First-principles data

LDA gives Au2 Cu1 In1 Sn4 (space group Pmn2₁, #31) (P = 1 GPa) a density of states within about 0.4 eV of the Fermi level of 0.384 states/eV per atom.
PBE predicts that C1 Ni1 Pb1 (space group F4̄3m, #216) has a volume of 16.0 Å³ per atom.
PBEsol predicts that SnSi3C4 (space group P-43m) (-0.5% uniaxial strain along [111]) (remark: without LO-TO splitting) has a highest zone-center phonon frequency of 785 cm⁻¹.
PBEsol gives Pt (space group Fm3̄m, #225) a bulk modulus of 291 GPa. In the lab, it shows a bulk modulus of 276.4 GPa (300 K).
PBE predicts that Mn₂AlB₂ MAB phase (space group Cmmm, #65) (ferromagnetic) has a volume of 9.1 Å³ per atom. When Mn2AlB2 (Cmmm) is measured, the volume is 9.35 Å³/atom (diffraction).
GFN1-xTB (tight binding) gives SC16 GaAs (-3% biaxial strain parallel to (111)) a volume of 21.2 Å³ per atom. Measurements on unstrained GaAs (F-43m) find a volume of 22.59 Å³/atom (diffraction).
PBEsol predicts that Br4 Pa1 (space group I4₁/amd, #141) (remark: without LO-TO splitting) has a highest zone-center phonon frequency of 190 cm⁻¹.
SevenNet-0 (machine-learned potential) predicts that Cu3GaN (space group Pm-3m) has a volume of 12.1 Å³ per atom.
PBEsol predicts that Al1 Fe1 O6 Sr2 (space group P4/mmm, #123) has a density of 5.465 g/cm³, a mean distance to the nearest neighbour of 2.018 Å, a lattice constant a of 3.766 Å, a lattice constant c of 7.586 Å and a mean distance from the Al site to its 6 nearest neighbours of 1.914 Å.
LDA predicts that C15 ZrMo₂ has a volume of 17.5 Å³ per atom. As measured, it has a volume of 18.15 Å³/atom (diffraction).
PBEsol gives O6 S1 W1 (space group P4/mmm, #123) (P = 3 GPa) a volume of 11.9 Å³ per atom.
PBE predicts that Mn1 W1 (space group Cmmm, #65) has a lattice constant a of 3.137 Å, a lattice constant b of 4.318 Å, a lattice constant c of 4.105 Å, a density of 14.26 g/cm³, a mean distance to the nearest neighbour of 2.583 Å and a shortest distance from W to another atom of 2.583 Å.